DFT results

Task: estimate the rev-vdW-DF2 result for hexagonal As1 Br1 In2 in No. 187.
Answer: unit-cell edge length a 4.315 Å, c 18.51 Å, density 4.278 g/cm³ and average distance from each atom to its closest neighbor 2.794 Å

Q: What does r2SCAN give for monoclinic Al2 O7 Zr2 in No. 12 (remark: doubtful)?
A: The unit-cell edge length a is 7.569 Å, the b is 7.301 Å, the c is 5.233 Å, the lattice angle β of the conventional cell is 107.5 deg and the avg. NN distance at the Zr site (7 neighbors) is 2.235 Å.

Task: estimate the PBE result for wurtzite magnesium telluride (under 6 GPa).
Answer: unit-cell edge length a 4.408 Å, c 7.167 Å, density 4.182 g/cm³, average distance from each atom to its closest neighbor 2.694 Å, smallest first-neighbour distance of tellurium 2.694 Å and distance from tellurium to the furthest atom in its first coordination sphere 2.700 Å
As measured, MgTe (wurtzite (B4), P63mc) at ambient pressure has a = 4.53, c = 7.36 Å. As measured, MgTe (wurtzite, P63mc) at ambient pressure has a density of 3.85 g/cm³.

Task: estimate the PBEsol result for cubic Ni1 Pt1 Si1 in No. 216.
Answer: unit-cell edge length a 5.544 Å, density 10.98 g/cm³ and average distance from each atom to its closest neighbor 2.401 Å

Task: estimate the PBE result for hexagonal Ge1 Pt6 Si1 Sn1 in No. 174.
Answer: unit-cell edge length a 6.785 Å, c 3.669 Å, density 15.78 g/cm³ and average distance from each atom to its closest neighbor 2.532 Å

Q: What does PBE+D3(BJ) give for orthorhombic ordered SnS₁.₅Se₀.₅ in No. 26 (uniaxial strain ε = +1% along [010])?
A: The unit-cell edge length a is 3.702 Å, the b is 6.480 Å, the c is 11.78 Å, the density is 4.848 g/cm³, the average distance from each atom to its closest neighbor is 2.610 Å and the smallest first-neighbour distance of sulfur is 2.587 Å.

Q: What does PBE+D3(BJ) give for trigonal Mo1 Se6 Sn1 Ta1 in No. 156 (under 4 GPa)?
A: The unit-cell edge length a is 3.493 Å, the c is 17.38 Å, the density is 7.861 g/cm³, the average distance from each atom to its closest neighbor is 2.597 Å and the avg. NN distance at the Mo site (6 neighbors) is 2.560 Å.

Task: estimate the PBEsol result for rhombohedral As1 Cl1 Cs1 La1 in No. 160.
Answer: unit-cell edge length a 4.442 Å, c 24.36 Å, density 4.573 g/cm³ and average distance from each atom to its closest neighbor 3.122 Å

Task: estimate the PBEsol result for tetragonal Ga3 Nb1 in No. 139 (under 10 GPa).
Answer: unit-cell edge length a 3.699 Å, c 8.478 Å, density 8.648 g/cm³, average distance from each atom to its closest neighbor 2.616 Å, smallest first-neighbour distance of gallium 2.616 Å and distance from gallium to the furthest atom in its first coordination sphere 2.813 Å
Experimentally, Ga3 Nb1 (I4/mmm) at ambient pressure has a = 3.803 Å.

Q: What does PBE give for BaSi in Cmcm?
A: The unit-cell edge length a is 5.053 Å, the b is 12.15 Å, the c is 4.152 Å, the density is 4.311 g/cm³, the average distance from each atom to its closest neighbor is 2.962 Å and the smallest first-neighbour distance of barium is 3.417 Å.
As measured, BaSi (Cmcm) has a = 5.028, b = 11.929, c = 4.131 Å (diffraction, on the paper's own axes) and a density of 4.433 g/cm³ (X-ray).

Task: estimate the r2SCAN result for cubic Ba2 O6 Sn1 Zr1 in No. 225 (under 6 GPa).
Answer: unit-cell edge length a 8.243 Å, density 6.886 g/cm³ and average distance from each atom to its closest neighbor 2.224 Å

Task: estimate the PBE result for rhombohedral C5 Pb1 Si4 in No. 160 (uniaxial strain ε = -0.5% along [0001]).
Answer: unit-cell edge length a 3.221 Å, c 39.77 Å, density 5.292 g/cm³, average distance from each atom to its closest neighbor 1.908 Å, smallest first-neighbour distance of silicon 1.831 Å and distance from silicon to the furthest atom in its first coordination sphere 1.958 Å